Calculated properties

With HSE06, we obtain for strontium hydroxide in #164 a computed minimum direct band gap of 5.60 eV.

With r2SCAN, we obtain for Ag3HgAsO4 in #1 a ρ_calc of 7.92 g/cm3, a formation energy ΔEcp relative to the most competing phases of -20 meV atom⁻¹ and a cohesive energy of 3.31 eV per atom.

With an independent-particle absorption spectrum (r2SCAN+rVV10, shifted to HSE06's gap), we obtain for KNa7Be4I16 in #6 (gap: HSE06, wavelength: 589, thickness: 500) a computed absorption onset relative to the band gap of 0.06 eV, a refractive index at 589 nm of 1.90 and a birefringence at a wavelength of 589 nm of 0.012.

Calculations on ditantalum nitride in #164 with r2SCAN yield a width of the energy window where the principal components of Re ε differ in sign of 0.00 eV, a chroma of 6, a L* of 79, a colour coordinate a* of 2, a CIELAB b* of 6 and a minimum plasma energy over polarizations of 5.72 eV.

With r2SCAN, we obtain for AcInSe2 in R-3m an ε_inf of 7.16, a frequency of the lowest Γ-point optical mode of 36 cm^-1 and a maximum vibrational wavenumber of 169 cm^-1.

Calculations on PtCuBe4 in #160 with r2SCAN yield a formation enthalpy of -0.32 eV per atom.

With rev-vdW-DF2, we obtain for KBiTe2 in #166 a computed minimum direct band gap of 1.22 eV.

With the Bethe-Salpeter equation (on r2SCAN's bands), we obtain for CaNb2O4 in #57 (gap: HSE06) a lowest singlet exciton binding energy from the Bethe–Salpeter equation of 0.208 eV, an energy separation from S1 to the first bright excitonic state of 89 meV and an energy of the first non-dark singlet exciton relative to the lowest singlet of 89 meV.

Calculations on MgAl2Ge2 in #164 with PBEsol yield a cell volume per atom of 19.5 Å³/atom.

With r2SCAN, we obtain for Li4TiAlB4 in #166 a ρ_calc of 1.88 g/cm3, a formation energy ΔEcp relative to the most competing phases of 59 meV atom⁻¹, a cohesive energy of 4.36 eV per atom and a density of states at the Fermi energy of 0.24 per eV per atom.

Calculations on Cs3CuTiS4 in #5 with r2SCAN yield a computed VBM–CBM gap of 2.24 eV.

With r2SCAN with independent particles and HSE06's gap, at 589 nm, we obtain for Na2HfF6 in P-31m (gap: HSE06, wavelength: 589, thickness: 500) a refractive index n at 589 nm (below the direct band gap) of 1.43 and a birefringence Δn at 589 nm for a photon energy below the direct gap of 0.003.

With r2SCAN+rVV10, we obtain for KNa4Cl5 in #166 a formation enthalpy of -2.16 eV per atom.

With r2SCAN+rVV10, we obtain for LaZnSbO in #129 a formation enthalpy of -1.96 eV per atom.

Calculations on wurtzite lithium fluoride with r2SCAN+rVV10 yield a total (electronic + ionic) dielectric constant of 4.1. As measured, LiF (cubic, Fm-3m) has a static permittivity of 9.

With r2SCAN, we obtain for strontium disulfide in #140 a r2SCAN product of volumetric thermal expansion coefficient and isothermal bulk modulus at room temperature of 2.24 MPa/K and a r2SCAN adiabatic barocaloric coefficient dT/dp at room temperature of 8.2 K/GPa.

With r2SCAN+rVV10, from the optical spectrum, we obtain for SrIr2Si2 in I4/mmm a Drude plasma energy ħω_p of 4.25 eV.

Calculations on Heusler ScNi2Sn in Fm-3m with r2SCAN yield a net magnetization of 0.00 Bohr magnetons per atom.

Calculations on S2I2 in #41 with r2SCAN yield a total (electronic + ionic) dielectric constant of 13.2.

Calculations on TaSbO4 in #2 with r2SCAN yield a computed VBM–CBM gap of 3.03 eV. As measured, TaSbO4 (Pna21) has a band gap of 3.7 eV (powder, diffuse reflectance).

With an optimally tuned hybrid (PBE-based, with a spin-orbit correction), we obtain for ZrP2S6 in P42/m a computed lowest direct band gap minus fundamental band gap from the optimally tuned hybrid of 0.26 eV.

With r2SCAN+rVV10, we obtain for Ba2SrHg2 in #139 a net magnetization of 0.00 Bohr magnetons per atom.

With r2SCAN with independent particles and HSE06's gap, at 589 nm, we obtain for Ca2P2S6 in #14 a birefringence Δn at 589 nm for a photon energy below the direct gap of 0.070 and a refractive index n at 589 nm (below the direct band gap) of 2.36.

Calculations on Y4Se3S3 in R32 with r2SCAN yield a net magnetization of 0.00 Bohr magnetons per atom.

Calculations on RbPbSb in #44 (temperature: 600) with a constant relaxation time in r2SCAN with spin-orbit coupling yield a S (undoped, T = 600 K) of 119 μV/K.

Calculations on Y5Ru2 in #15 with r2SCAN, from the Fermi surface yield an average plasma frequency of 1.79 eV.

Calculations on Rb2NbOCl5 in #107 with HSE06 yield a computed minimum direct band gap of 3.31 eV.

Calculations on TiTcOsSb in #129 with r2SCAN+rVV10 yield a computed VBM–CBM gap of 0.00 eV.

Calculations on Ba3CaIr2O9 in P-3m1 with r2SCAN yield a formation enthalpy of -2.20 eV per atom.

With r2SCAN, we obtain for Ge2SeS in #26 a cell volume per atom of 23.4 Å³/atom.

With r2SCAN+rVV10, we obtain for NaLi3N in R3m a transparency bandwidth above the lowest plasmon energy of 0.36 eV, a width of the energy window where the principal components of Re ε differ in sign of 0.97 eV, a chroma of 2, a L* of 73, a colour coordinate a* of 0.00 and a CIELAB b* of -2.

Calculations on Sc2NS in #166 with r2SCAN yield a r2SCAN square-wire resistivity ρ (w = 8 nm, T = 300 K) of 36.3 μΩ cm.